Calculated properties

DFT (LDA) run on Mo₂SSe₃, ultrathin sheet, uniaxial Δa/a_0 = +0.8%, with a the shortest lattice vector (remark: doubtful) finished: CBM depth below vacuum = 3.8 eV
GFN1-xTB (tight binding) run on wurtzite SiGe (space group P63mc) finished: mean atomic volume = 23 Å³/atom
DFT (LDA) run on cubic Hg₃CdSe₄ (space group P4̄3m), biaxially strained by -1.5% in the (001) plane finished: mean atomic volume = 28 Å³/atom
DFT (PBEsol) run on tetragonal niobium monoarsenide (space group I4₁md) finished: lattice parameter along the a axis = 3.442 Å, cell length c = 11.58 Å, density ρ = 8.127 g/cm3, average nearest-neighbour interatomic distance = 2.603 Å, shortest bond length from Nb to its first coordination sphere = 2.603 Å, longest Nb bond length in the first coordination shell = 2.610 Å [observed: a = 3.452, c = 11.68 Å (diffraction), density 7.93 g/cm³ (tetragonal)]
GFN1-xTB (tight binding) run on rhombohedral AlGa₅As₆ (space group R3), biaxially strained by +1.2% in the (0001) plane finished: total energy per atom referenced to zero strain = 2.557 meV atom⁻¹, average in-plane normal stress (+ tensile, − compressive) = 1.406 GPa
rVV10 run on orthorhombic Mo₃WTe₈ (space group Imm2) finished: bulk modulus = 40 GPa
DFT (PBEsol) run on cubic caesium silver antimony chloride, ε_biax = +2% in the (110) plane, all other strains zero finished: average nearest-neighbour interatomic distance = 2.876 Å, shortest bond length from Cs to its first coordination sphere = 3.736 Å, longest Cs bond length in the first coordination shell = 3.811 Å
PET-MAD-S 1.6 (machine-learned potential) run on orthorhombic Bi₂HfSrSb₂ (space group Aem2) finished: mean atomic volume = 30 Å³/atom
PET-MAD-S 1.6 (machine-learned potential) run on rhombohedral Hg₅Cd₂Se₇ (space group R3m) (remark: without LO-TO splitting) finished: top zone-centre optical mode = 186 cm-1
DFT (PBEsol) run on tetragonal MnCuSb (space group I4̄m2), +2% axial strain in the [001] direction finished: mean lateral strain ε_lat = -0.710 %
DFT (PBE) run on InPS4 (space group I-4), -2% biaxial strain in the (001) plane finished: computed bandgap energy = 2.3 eV [observed: unstrained InPS4 (I-4): band gap 3.44 eV]
DFT (PBE) run on SrCd2As2 (space group P-3m1) finished: computed bandgap energy = 0.2 eV
DFT (PBE) run on orthorhombic Al₅Ta₃ (space group Pmmm), biaxially strained by -1% in the (001) plane finished: mean atomic volume = 16 Å³/atom
PBE+U run on hexagonal Pt₄EuB (space group P6/mmm) finished: net magnetic moment μ = 1.2 μB per atom
DFT (PBE) run on cubic lanthanum aluminium oxide, ε_biax = +2% in the (111) plane, all other strains zero finished: total energy per atom referenced to zero strain = 12.39 meV atom⁻¹, average in-plane normal stress (+ tensile, − compressive) = 8.779 GPa
MACE-MPA-0 (machine-learned potential) run on FeB-type titanium monosilicide, biaxially strained by +1.5% in the (010) plane finished: mean atomic volume = 15 Å³/atom
DFT (PBEsol) run on monoclinic RhRu₃Mo₂W₂ (space group Pm), -2.4% axial strain in the [100] direction finished: mean atomic volume = 14 Å³/atom
GFN1-xTB (tight binding) run on trigonal GaInP₂ (space group P3m1), biaxially strained by -0.75% in the (101̄0) plane finished: mean atomic volume = 24 Å³/atom
PET-OMat-S (machine-learned potential) run on hexagonal Mn₂In₂N₃Cl₃ (space group P6̄m2) finished: mean atomic volume = 17 Å³/atom
DFT (PBEsol) run on monoclinic Nb₃ZrSi₄ (space group Pm) finished: mean distance d_avg of the 7 nearest atoms from the Nb site = 2.659 Å
TPSS run on hexagonal carborundum (space group P6₃/mmc) finished: computed bandgap energy = 0.0 eV [observed: SiC (phase not stated): band gap 2.86 eV (298 K, one of two polymorphs)]
DFT (PBE) run on tetragonal GaInN₂ (space group I4̄2d) finished: computed bandgap energy = 0.3 eV [observed: In0.5Ga0.5N (alloy, wurtzite, P63mc): band gap 1.75 eV (film, 295 K, optical absorption)]
SevenNet-0 (machine-learned potential) run on tetragonal ZrHfSi₂O₈ (space group I4̄) finished: E_f = -3.1 eV/atom
DFT (PBE) run on TaCu (space group P-6m2) finished: density of states within about 0.2 eV of the Fermi energy = 0.601 states/eV per atom, average v_F = 4.910 10⁵ m/s